Calculated properties

Formula, Symmetry, Case, Functional, Computed bandgap energy [eV], experiment
1T-VTe2, P-3m1, +2.25% shear strain between [1-100] and [11-20], TM, 0.00, -
LiAgAl2Se4, I-42m, -, HSE06, 2.57, -
Au1 Cl2 I1 K1 Rb3, Pm, -, CAM-B3LYP, 6.24, -
Cu1 Mg3 Zn2, Amm2, -, optB86b-vdW, 0.00, -
Ge1 S2, P42/nmc, -, LDA, 0.95, Ge1 S2 (amorphous): optical gap 3.15 eV
La3 N2, R-3m, keeping the Y3N2 lattice, HSE06+D3(BJ), 0.00, -
As1 Ti2, I4/mmm, -, MS2, 0.00, -
MgZnSe2, R3m, -, DSH, 3.34, -
Pt3Pd6TlCd2, C2/m, -, r²SCAN, 0.00, -
Al2 B1 N2 P1, Imm2, keeping the Ga2BN2P lattice, LAK, 1.85, -
orthorhombic PtSi, Pnma, +3% (100) biaxial strain, HSE06, 0.00, "unstrained PtSi (B31, Pnma): band gap 0 eV (a metal, no gap)"
Er1 Ir4 Sr1, F-43m, -, HISS, 0.00, -
Al1 Cd1 Cu1 Se3, Cm, keeping the CuCdAlS3 lattice, DD-r2SCANH+SOC, 2.18, -
NiAu3In2, P-3m1, -, HISS, 0.00, -
stannite Cu2CdGeSe4, I-42m, "(001) biaxial strain, ε_∥ = -3.6%, ε_⊥ = 0", r²SCAN, 0.40, "unstrained Cu2CdGeSe4 (α, stannite type, I-42m): band gap 1.29 eV"
As2 Cs2 Ga2 O1, C2/m, "+4.5% shear, axes [100] and [010]", PBE0, 2.32, -
vacancy-ordered double perovskite Rb2SnCl6, -, uniaxial strain ∥ [001]: +1%, HSE06, 3.86, "unstrained Rb2SnCl6 (Fm-3m): optical gap 4.42 eV (powder, diffuse reflectance)"
Ag1 Nb3 Ru4, I4/mmm, keeping the Nb3Ru4Cu lattice, HISS, 0.00, -
Ge1 P1 Sb1 Zn1, Cc, -, HSE06, 1.21, -
Pb1 Si3, Fmm2, -, LDA, 0.00, -
Al2 As1 Ga2 N3, P3m1, -, LDA, 0.00, -
Hf2 Se1 Te5 Zr1, P3m1, under 2 GPa, HISS+SOC, 0.00, -
rock-salt MgSe, -, "uniaxial strain ∥ [001]: +2.4%, transverse dimensions constant", HSE06, 2.49, "unstrained MgSe (zinc blende, F-43m): band gap 4.05 eV (300 K)"
Ge2 S1 Se1, Cm, -, HSE06, 0.37, "Ge2 S1 Se1 (alloy, Pnma): band gap 1.38 eV (polarised absorption and photoreflectance)"